At the PBE level, a B-for-C substitution (BC) (next to 4 Hf, 1 Nb and 1 Ta) in tetragonal hafnium tantalum niobium carbide (HfTaNbC3) [I4mm, no. 107] (16.7% B) shows a lattice parameter along the a axis of 3.225 Å, a c of 13.63 Å, an average bond length at the dopant site (6 nearest neighbors) of 2.288 Å and a relative change in volume per atom of 1.475 %. As measured, GaAs (P63mc) has a = 3.989, c = 6.564 Å (powder). As measured, GaAs (zincblende, F-43m) has a density of 5.32 g/cm³ (300 K). According to PBEsol, wurtzite GaAs [P6_3mc, no. 186] has a lattice parameter along the a axis of 3.988 Å, a c of 6.572 Å, a density of 5.305 g cm⁻³, a mean nearest-neighbour distance of 2.447 Å and a separation of the closest pair of atoms of 2.447 Å. At the PBE level, orthorhombic ordered Cd0.5Zn0.5Se [Pmc2_1, no. 26] shows a lattice parameter along the a axis of 4.192 Å, a b-axis length of 7.326 Å and a c of 6.906 Å. At the PBEsol level, a Hf-for-Sc substitution (HfSc) in orthorhombic scandium tantalum oxide (ScTaO4) [Pnc2, no. 30] (1 in 4) shows a lattice parameter along the a axis of 5.146 Å, a b-axis length of 4.737 Å, a c of 5.707 Å, an average bond length at the dopant site (6 nearest neighbors) of 2.083 Å and a relative change in volume per atom of 0.425 %. In experiments on Li3N (P63/mmc), a = 3.552, c = 6.31 Å (experimental value quoted from Beister et al. 1988). According to PBEsol, β-Li3N [P63/mmc] has a lattice parameter along the a axis of 3.524 Å and a c of 6.270 Å. At the PBE+D3(BJ) level, Se substituting for Cl (next to 3 Mo) in WMoP2Cl2 [P3m1] (1 in 8) shows a lattice parameter along the a axis of 3.152 Å, a c of 12.12 Å, an average bond length at the dopant site (3 nearest neighbors) of 2.520 Å and a relative change in volume per atom of -0.252 %. At the PBE level, rhombohedral Li2SbNbO6 [R-3, no. 148] shows a lattice parameter along the a axis of 5.195 Å, a c of 13.85 Å, a density of 4.994 g cm⁻³, a mean nearest-neighbour distance of 1.987 Å and a separation of the closest pair of atoms of 1.984 Å. According to r2SCAN, rhombohedral ordered HgSe0.5Te0.5 [R3m, no. 160] has a lattice parameter along the a axis of 4.521 Å, a c of 22.11 Å, a density of 7.736 g cm⁻³, a mean nearest-neighbour distance of 2.722 Å and a separation of the closest pair of atoms of 2.673 Å. According to PBE, trigonal Ga4Al2As5Sb [P3m1, no. 156] has a lattice parameter along the a axis of 4.107 Å and a c of 20.39 Å. According to PBE, a Pb-for-Sc substitution (PbSc) in rhombohedral scandium zinc indium oxide (ScZnInO4) [R3m, no. 160] (1 in 4) has a lattice parameter along the a axis of 3.490 Å, a c of 26.93 Å, an average bond length at the dopant site (5 nearest neighbors) of 2.215 Å and a relative change in volume per atom of 3.390 %. According to PBE, trigonal indium antimonide (InSb) [P3m1, no. 156] has a lattice parameter along the a axis of 4.682 Å and a c of 7.709 Å. At the rev-vdW-DF2 level, monoclinic lead tin bromide (PbSnBr4) [C2/m, no. 12] shows a lattice parameter along the a axis of 12.88 Å, a b-axis length of 4.377 Å, a c of 7.580 Å, a density of 5.119 g cm⁻³, a mean nearest-neighbour distance of 3.022 Å and a conventional unit cell angle β of 101.3 degrees. At the PBE level, monoclinic indium scandium oxide (InScO3) [C2/m, no. 12] shows a lattice parameter along the a axis of 12.10 Å, a b-axis length of 3.253 Å, a c of 6.902 Å, a density of 5.283 g cm⁻³, a mean nearest-neighbour distance of 2.070 Å and a conventional unit cell angle β of 106.0 degrees. According to PBE+D3(BJ), a Zn-for-Al substitution (ZnAl) (site 4 of 4) in trigonal ordered AlTe0.25Se0.5S0.25 [P3m1, no. 156] (under +0.75% of biaxial strain in the (0001) plane (on the ordered crystal's own axes), 1 in 16) has a lattice parameter along the a axis of 3.799 Å, a c of 15.86 Å, an average bond length at the dopant site (4 nearest neighbors) of 2.482 Å and a relative change in volume per atom of -2.265 %. At the PBE level, orthorhombic barium titanium oxide (BaTiO3) [C222_1, no. 20] shows a lattice parameter along the a axis of 5.822 Å, a b-axis length of 9.976 Å and a c of 14.10 Å. At the PBE level, HfZrO4 [P-4m2] shows a lattice parameter along the a axis of 3.605 Å and a c of 5.262 Å.